## cubic BZO, biaxially strained by -3% in the (110) plane, cell otherwise fixed
r²SCAN results
lowest zone-center optical phonon frequency (negative if imaginary): 107.8 cm⁻¹
mean electronic dielectric constant ε∞: 4.501
orientationally averaged refractive index in the long-wavelength limit: 2.122
measured: unstrained BaZrO3 (Pm-3m): electronic permittivity = 4

## ScAgZnAl [F-43m]
HSE12 results
volume: 17.2 Å^3/atom

## PdV2Ta6 [#71]
r²SCAN results
density of states within about 0.2 eV of the Fermi energy: 0.832 states/eV per atom

## ZrS2 (zirconium(IV) sulfide) [#166]
rev-vdW-DF2 results
calculated min. direct gap: 1.542 eV

## Al3Ti2W [#38]
r²SCAN results
d_max from W to its first coordination shell: 2.895 Å

## Rh4MoTi5 [#123]
PBEsol results
volume: 14.6 Å^3/atom

## C3Cl3N3 [C2/c], at 8 GPa
HSE06+D3 results
volume: 13.2 Å^3/atom
measured: C3Cl3N3 (Pmmn) at ambient pressure: volume = 21.63 Å³/atom (diffraction)

## AuSrAs [#187]
r²SCAN+SOC results
density of states within about 0.2 eV of the Fermi energy: 0.196 states/eV per atom
Fermi-surface average of vF: 3.659 10⁵ m/s

## SrMg2F6 [C2/m]
r²SCAN results
remark: doubtful
direction-averaged hole mass mh (harmonic mean): 4.503 m_e

## TiS2 (titanium(IV) sulfide), sheet
PBEsol results
lowest zone-center optical phonon frequency (negative if imaginary): 174.0 cm⁻¹

## GaNb4C2P [#187]
r²SCAN results
density of states within about 0.2 eV of the Fermi energy: 0.357 states/eV per atom

## Ni2MnZr2 [#71]
MACE-MPA-0 (machine-learned potential) results
E_f: -0.31 eV atom⁻¹

## Al4HfSc [#216]
HISS+SOC results
density of states within about 0.2 eV of the Fermi energy: 0.254 states/eV per atom

## HfTaCr2C4 [#10]
r²SCAN+rVV10 results
remark: not the ground state
density of states within about 0.2 eV of the Fermi energy: 0.336 states/eV per atom
spin polarization P close to the Fermi level: 56.01 %
highest spin moment of any atom: 2.259 Bohr magnetons

## oxammite (C2H10N2O5)
rVV10 results
me*: 1.77 m_e

## AlLiSiGeO6 [#3], biaxially strained by +1% in the (010) plane, cell otherwise fixed
HSE06 results
calculated VBM–CBM gap: 6.17 eV

## 4Hb-tantalum(IV) sulfide [#194]
r²SCAN+D3(BJ) results
D_calc: 7.069 g/cc
nearest-neighbor distance averaged over all atoms: 2.465 Å
lattice constant a: 3.342 Å
c-axis lattice parameter: 23.80 Å
mean distance d_avg of the 6 nearest atoms from the Ta site: 2.465 Å
measured: a = 3.332, c = 23.62 Å (4Hb); TaS2 (2s, P63/mmc): density = 6.93 g/cm³ (x-ray)

## NiBaTe2O8 [#148]
SevenNet-0 (machine-learned potential) results
second-order elastic constant C44: 15.68 GPa
polycrystalline Poisson's ratio ν (Hill average): 0.336
polycrystalline longitudinal sound velocity: 3.375 km/s
transverse sound velocity vt of the polycrystalline aggregate: 1.678 km/s
θD^el: 225.9 K

## CdI2-type silicon(IV) sulfide
mBEEF results
calculated VBM–CBM gap: 1.97 eV

## W2B [I4/mcm], -2.25% uniaxial strain along [001]
r²SCAN results
average transverse strain: 0.749 %

## Zn2Hg4CdBeTe8 [#8]
PET-OMat-S (machine-learned potential) results
volume: 33.0 Å^3/atom

## LaSb (lanthanum monoantimonide) [#123]
WC results
density of states within about 0.2 eV of the Fermi energy: 0.854 states/eV per atom
Fermi-surface average of vF: 3.313 10⁵ m/s

## Fe3Mn13 [#38], +2.4% biaxial strain parallel to (100)
r²SCAN results
remark: doubtful: it relaxed to a cell whose proportions differ from the given one's by over 8%
net spin moment: 3.60 μB/atom

## Ni2CaGeSi [#129]
rVV10 results
volume: 16.2 Å^3/atom

## VSi3C4 [R3m], on the lattice of NbSi3C4
PBEsol results
density of states within about 0.2 eV of the Fermi energy: 0.269 states/eV per atom
spin polarization P close to the Fermi level: 3.17 %
highest spin moment of any atom: 0.663 Bohr magnetons

## Pb3Y4Si5 [#5]
PBEsol results
density of states within about 0.4 eV of the Fermi energy: 0.441 states/eV per atom

## Zr2S3Se [#42], at a pressure of 8 GPa
r²SCAN+D3(BJ) results
volume: 17.5 Å^3/atom

## rhombohedral barium bismuth oxide [#148], -3% [0001] uniaxial strain, lateral dimensions fixed
r²SCAN results
calculated VBM–CBM gap: 0.40 eV

## c-hafnium dioxide
r²SCAN results
calculated min. direct gap: 4.359 eV
measured: HfO2 (monoclinic, P21/c): smallest direct gap = 5.61 eV (powder, 300 K, diffuse reflectance)

## MnTiTe4 [#164], +3% biaxial strain parallel to (0001)
r²SCAN+rVV10 results
volume: 27.9 Å^3/atom

## Sn2PbS3 [#164], -0.75% axial strain in the [1-100] direction
r²SCAN results
lattice constant a: 4.127 Å
c-axis lattice parameter: 10.19 Å
D_calc: 5.946 g/cc
nearest-neighbor distance averaged over all atoms: 2.914 Å
shortest S–X distance (X in the first shell): 2.902 Å
d_max from S to its first coordination shell: 2.977 Å

## C22H12S4 [#2]
MS0 results
remark: doubtful
direction-averaged hole mass mh (harmonic mean): 4.013 m_e